Computed values

formula; symmetry; system; functional; remark; calculated electronic band gap [eV]; measured
GaIn3S2Se2; P3m1, No. 156; at 6 GPa; HSE06@PBE; -; 1.55; -
ZrNi4As2; P42/mnm; +2% biaxial strain in the (001) plane; DFT (r2SCAN); -; 0.00; -
cubic PbTiO3; Pm-3m; at 6 GPa; MS2; -; 1.81; -
ordered Zr0.5Hf0.5O2; P4/mmm, No. 123; at 10 GPa; HSE06@PBE; -; 5.43; -
ordered Mg0.5Cd0.5Te; Cm, No. 8; -; DFT-PBEsol; -; 1.41; -
ordered PbSe0.75S0.25; Pm-3m, No. 221; -; DFT-PBE; -; 0.32; -
WMoSe4; P-6m2; +1.2% biaxial strain in the (0001) plane; hybrid DFT (HSE06); -; 1.21; Mo0.5W0.5Se2 (monolayer, P63/mmc): optical gap 1.65 eV (monolayer, 12 K, photoluminescence)
SnGe9; Imm2; -2% biaxial strain in the (100) plane; DFT (r2SCAN); doubtful: the gap is so narrow that the bands may be crossed or inverted; 0.10; Ge0.9Sn0.1 (alloy, Fd-3m): smallest direct gap 0.53 eV (film, 59 nm, 82 K, photovoltage spectroscopy)
BaO6PbSn2; P4/mmm, No. 123; -; HSE06@PBE; -; 2.88; -
Ca2O6ScTa; Pmm2, No. 25; on the lattice of ScPb2TaO6; DFT-PBE; -; 2.86; -
AgInLi4Pb2; R-3m, No. 166; -; DFT-PBEsol; -; 0.00; -
ordered Cd0.75Zn0.25S; P-43m, No. 215; -; WC; -; 1.04; -